Simulation summary

compound & symmetry & case & measured & method & remark & result \\
\hline
rhombohedral ordered Cd$_{0.8}$Hg$_{0.2}$S(11$\bar{2}$0) slab & R3m, no. 160 & 8.3 Å slab & - & GGA-PBEsol & - & γ$_{surf}$ 0.38 J/m² \\
trigonal Ga$_2$AlN$_3$ & P3m1, no. 156 & - & Ga2AlN3 (alloy, P63mc): band gap 4.09 eV (film, photoluminescence peak) & HSEsol & - & calculated largest energy gap near the Fermi level 3.912 eV; calculated energy separation between the highest filled and lowest empty states 3.912 eV \\
monoclinic GaAlO$_3$ & Cm, no. 8 & - & - & MACE-MPA-0+D3(BJ) (machine-learned potential) & - & V/N 10.1 Å3/atom \\
monoclinic ordered Sn$_{0.125}$Si$_{0.375}$Ge$_{0.5}$ & Cm, no. 8 & - & - & GGA-PBE & doubtful: it includes the strain energy of another functional's geometry & enthalpy of formation 0.08 eV/atom \\
orthorhombic HInO$_2$ & Pmn2$_1$, no. 31 & Zr at the In position, site fraction 1/8 & HInO2 (Pmn21): optical gap 3.7 eV (at an unstated temperature, by diffuse reflectance, on a powder) & GGA-PBE & - & calculated largest energy gap near the Fermi level 1.984 eV; calculated energy separation between the highest filled and lowest empty states 0.000 eV \\
rhombohedral ordered Cd$_{0.2}$Zn$_{0.8}$Te(11$\bar{2}$0) slab & R3m, no. 160 & 4.3 Å slab & - & GGA-PBEsol & - & CBM depth below vacuum 3.11 eV \\
FeB-type TiSi & Pnma & (010) surface, 11.0 Å film & - & DFT-LDA & doubtful: it includes the strain energy of another functional's geometry & γ$_{surf}$ 2.35 J/m² \\
tetragonal Ag$_2$Cu$_2$Al & I4mm, no. 107 & - & - & GGA-PBEsol & - & C33 139.8 GPa; C44 75.15 GPa; ν$_H$ 0.366; aggregate compressional wave velocity V$_P$ 4.554 km s⁻¹; polycrystalline transverse sound velocity 2.095 km s⁻¹; Debye temperature derived from elastic moduli 290.7 K \\